Co6AlSi [P4/mmm]; r²SCAN; volume: 10.9 Å³/atom
AlGeSe [R-3m]; r2SCAN+rVV10; volume: 24.2 Å³/atom
Cr2B [Fddd]; r²SCAN; volume: 9.4 Å³/atom [lab value: Cr2B (I4/mcm): volume = 9.67 Å³/atom (diffraction)]
CdMg2Se3 [Cc]; r²SCAN; volume: 27.1 Å³/atom
pyrochlore Ti2Y2O7; r²SCAN; volume: 11.7 Å³/atom [lab value: volume = 11.70 Å³/atom (293 K, diffraction)]
Sn2Ni4Sr [I4/mcm]; PBEsol; volume: 16.6 Å³/atom
Sc5Ge3 [P63/mcm]; r²SCAN; volume: 20.1 Å³/atom
AlFeHf [Amm2]; r²SCAN; volume: 15.7 Å³/atom
Sc4Cu2In5 [P2/m]; r²SCAN; volume: 20.8 Å³/atom
ordered Ba0.5Sr0.5Pb3 [P3m1]; r²SCAN; volume: 33.2 Å³/atom
NbTi5C3 [C2/m]; r²SCAN; volume: 13.3 Å³/atom
sphalerite ZnSe; r²SCAN; volume: 22.7 Å³/atom [lab value: volume = 22.76 Å³/atom (diffraction)]
CrB-type GaSc; r²SCAN; volume: 19.9 Å³/atom [lab value: volume = 19.98 Å³/atom (diffraction)]
Y4GeN3 [P63/mmc]; r²SCAN; volume: 16.9 Å³/atom
AlTaGe [Fdd2]; r²SCAN; volume: 16.0 Å³/atom
Co3Si [Fm-3m]; r²SCAN; volume: 10.6 Å³/atom
Ir2ZnSi [P4/mmm]; r²SCAN; volume: 13.3 Å³/atom
FeScGe [P-62m]; r²SCAN; volume: 16.4 Å³/atom
SnHfO4 [P2/c]; r²SCAN; volume: 12.1 Å³/atom
Ni2La2Si [Immm]; r²SCAN; volume: 20.0 Å³/atom
Ba3Hf2O7 [I4/mmm]; r²SCAN; volume: 15.8 Å³/atom
V3TiC4 [Pm-3m]; r²SCAN; volume: 9.2 Å³/atom
NiCo3 [Pm-3m]; r²SCAN; volume: 10.7 Å³/atom
Ag13Cu27 [P1]; r²SCAN; volume: 13.4 Å³/atom
GaMn3Cr2 [P4/mmm]; r²SCAN; volume: 14.4 Å³/atom
Ga3NiHf2 [Cm]; r²SCAN; volume: 16.1 Å³/atom
La3ThAs4 [Cmmm]; r²SCAN; volume: 29.0 Å³/atom
SnIn6Ba [P4/mmm]; r²SCAN; volume: 30.3 Å³/atom
Os2KO6 [P-1]; r²SCAN; volume: 12.4 Å³/atom [lab value: Os2KO6 (Fd-3m): volume = 14.25 Å³/atom (diffraction)]
B-type Sc2O3; r²SCAN; volume: 11.1 Å³/atom [lab value: Sc2O3 (Ia-3): volume = 11.80 Å³/atom (diffraction)]
AlGa6La2 [P-3m1]; r²SCAN; volume: 20.5 Å³/atom
SbTe2 [P-3m1]; r2SCAN+rVV10; volume: 31.8 Å³/atom